Calculated properties

Within r2SCAN, InTi (P4/mmm) is found to have a bulk elastic modulus of 106 GPa.
Within PET-MAD-S 1.6 (machine-learned potential), Ag4ScLu3 (Im-3m) is found to have a bulk elastic modulus of 72 GPa.
Fe3Mn3Si2 (P-6m2) was studied in PET-OMat-S (machine-learned potential), where its bulk elastic modulus equals 165 GPa.
Within PBEsol, Pt (Fm-3m) is found to have a bulk elastic modulus of 290 GPa. When Pt (Fm-3m) is measured, the bulk modulus is 277 GPa (equation of state from compression to 100 GPa).
Within BLYP, CrLi3S4 (P-43m) is found to have a bulk elastic modulus of 11 GPa.
Within PBEsol, NiAs-type CuSn (P63/mmc) is found to have a bulk elastic modulus of 92 GPa.
YScAl2O6 (P21/c) was studied in SevenNet-0+D3(BJ) (machine-learned potential), where its bulk elastic modulus equals 145 GPa.
RuNiGeSi (Pm) was studied in MACE-MPA-0 (machine-learned potential), where its bulk elastic modulus equals 160 GPa.
Within MACE-MPA-0 (machine-learned potential), FeMnLa (Imma) is found to have a bulk elastic modulus of 77 GPa.
Sn3Ag2Au3Ni4 (P-3m1) was studied in MACE-MPA-0 (machine-learned potential), where its bulk elastic modulus equals 112 GPa.
Within PBE, ordered Sn0.875Si0.125 (P3m1) is found to have a bulk elastic modulus of 39 GPa.
Within PET-OMat-S (machine-learned potential), AgAuY2Sb4 (P-4m2) is found to have a bulk elastic modulus of 67 GPa.
ordered Si0.5Ge0.5 (P63/mmc) was studied in r2SCAN, where its bulk elastic modulus equals 81 GPa.
Within PBE, ordered Sn0.125Si0.875 (Pm) (keeping the GeSi7 lattice) is found to have a bulk elastic modulus of 101 GPa.
BiSbTe3 (Cm) was studied in PET-OMat-S+D3(BJ) (machine-learned potential), where its bulk elastic modulus equals 36 GPa.
Within SevenNet-l3i5 (machine-learned potential), ordered NaIn0.5Al0.5 (F-43m) is found to have a bulk elastic modulus of 29 GPa.
ordered AlTa0.5Nb0.5O4 (Immm) was studied in MACE-MPA-0 (machine-learned potential), where its bulk elastic modulus equals 199 GPa.
Within MACE-MPA-0 (machine-learned potential), ordered Mg0.5Cd0.5Ti2O4 (F-43m) is found to have a bulk elastic modulus of 157 GPa.
AuAlO2 (R-3m) was studied in PBE, where its bulk elastic modulus equals 170 GPa.
Within MACE-MPA-0 (machine-learned potential), ordered Hf0.5Ti0.5VN2 (P2/m) is found to have a bulk elastic modulus of 243 GPa.
Within PBEsol, NaBiO3 (C2/m) is found to have a bulk elastic modulus of 54 GPa.
Within PBE, AlRu2W (Fm-3m) is found to have a bulk elastic modulus of 258 GPa.
Mg6S3Se2Te (P4/mmm) was studied in SevenNet-l3i5 (machine-learned potential), where its bulk elastic modulus equals 64 GPa.
Within PBE, K2MgSnF6 (C2/m) is found to have a bulk elastic modulus of 41 GPa.